AuInSiTe4 [C2] was studied in strained cells' stresses (r²SCAN), where its AMSET input longitudinal modulus equals 24 GPa. Within r²SCAN with independent particles and HSE06's gap, Bi8SiF6 [C2/c] (gap: HSE06, wavelength: 193, thickness: 500) is found to have a polarization anisotropy of the absorption onset of 0.11 eV, a linear absorption coefficient at a wavelength of 193 nm of 110.74 per μm, a theoretical maximum solar cell efficiency for a film 500 nm thick of 13.5 % and a high-frequency dielectric constant ε∞ in the independent-particle approximation of 13.08. Within HSE06 with spin-orbit coupling, CuAsSe [Pnma] is found to have a calculated band gap Eg of 0.09 eV. In the lab, ThOS (P4/nmm) shows a band gap of 2.22 eV (single crystal, single-crystal optical absorption) and a density of 8.78 g/cm³ (tetragonal). ThOS [P4/nmm] was studied in DFT-HSE06, where its calculated minimum direct band gap equals 1.99 eV, its mass per unit volume equals 8.80 g/cm^3 and its energy above the convex hull of competing phases equals -98 meV per atom.